PBE+D3(BJ) gives ZrPtS4 (space group P2/m) (-1% biaxial strain in the (100) plane) an energy relative to the unstrained structure of 1.979 meV/atom and a mean biaxial stress (tension positive) of -1.467 GPa.
LDA gives B2 ScRu (space group Pm-3m) (+3% biaxial strain in the (111) plane, other dimensions held) a calculated energy band gap of 0.00 eV.
LDA gives cubic In6AsPO8 (space group #195) a hole effective mass m_h* harmonically averaged over directions of 0.240 m_0.
GW (G0W0@PBEsol) gives monoclinic SnPbSSe (space group #6) a calculated energy band gap of 0.78 eV.
r2SCAN predicts that monoclinic CaMnCO5 (space group #8) has a net spin moment of 0.38 μ_B/atom.
r2SCAN predicts that ScInN2 (space group Fd-3m) has a conduction-band effective mass of 0.31 m_0.
PET-OMAD-S (machine-learned potential) predicts that orthorhombic Rb4AgInH8 (space group #65) has a cell volume per atom of 21.9 Å³/atom.
MACE-MPA-0 (machine-learned potential) gives hexagonal Li8SiO6 (space group #185) a cell volume per atom of 9.4 Å³/atom. As measured, it has a volume of 9.03 Å³/atom (diffraction).
PBE predicts that orthorhombic Co2In2Al (space group #64) has a highest spin moment of any atom of 1.010 Bohr magnetons.
MACE-MPA-0 (machine-learned potential) predicts that orthorhombic AgCu3Ni2Sn2 (space group #38) (remark: without LO-TO splitting) has a top zone-centre optical mode of 197 1/cm.
LDA predicts that orthorhombic TiV2NbO8 (space group #47) (+1.6% strain along the [100] axis, no transverse cell relaxation) has a calculated energy band gap of 0.00 eV.
PBEsol+D3(BJ) predicts that monoclinic GaAlO3 (space group #8) (under 1.5 GPa pressure) has a conduction-band effective mass of 0.32 m_0.
LDA gives orthorhombic Nb2WZrSe8 (space group #44) a formation energy of -0.85 eV/atom.
SevenNet-0 (machine-learned potential) predicts that baddeleyite-type HfO2 ((001) plane strained biaxially by -0.75%) has an energy relative to the unstrained structure of 1.643 meV/atom and a mean biaxial stress (tension positive) of -3.036 GPa.
r2SCAN gives tetragonal NiGa2O4 (space group #139) a cell volume per atom of 10.4 Å³/atom.
PET-OMat-S (machine-learned potential) gives trigonal IrNi3Cu2Al4 (space group #156) an elastic stiffness constant C44 of 42.42 GPa.
LDA gives tetragonal Ir2RhCoAl4 (space group #123) a calculated energy band gap of 0.00 eV.
PBEsol predicts that orthorhombic ZrO2 (space group #60) has a low-frequency dielectric constant of 30.8. As measured, ZrO2 (phase not stated) has a static permittivity of 25.
PBE+D3(BJ) predicts that monoclinic MgZnCl4 (space group #12) (biaxially strained by +1.6% in the (100) plane, cell otherwise fixed) has an average nearest-neighbor distance ⟨d_NN⟩ of 2.495 Å, a shortest Cl–neighbor distance in the first coordination shell of 2.491 Å and a longest Cl bond length in the first coordination shell of 2.521 Å.
PBE+D3(BJ) predicts that tetragonal CuBrI (space group #115) has an incompressibility of 21 GPa.
Stillinger-Weber (force field) predicts that trigonal CdZnTe2 (space group #156) has a cell volume per atom of 31.0 Å³/atom.
PBE gives cubic Ho4CoCd (space group #216) a formation energy of -0.26 eV/atom.
PBEsol predicts that hexagonal YSc (space group #187) (uniaxial [0001] strain of -0.75%) has a lattice constant a of 3.452 Å, a lattice constant c of 5.278 Å, a mass density of 4.082 g/cm^3, an average nearest-neighbor distance ⟨d_NN⟩ of 3.307 Å, a shortest Sc–neighbor distance in the first coordination shell of 3.307 Å and a longest Sc bond length in the first coordination shell of 3.452 Å.
PBEsol predicts that Co2Ni2SiGe3 (space group Pm) (-1% uniaxial strain along [010]) has a longest Ni bond length in the first coordination shell of 2.821 Å and a mean transverse normal strain of 0.416 %.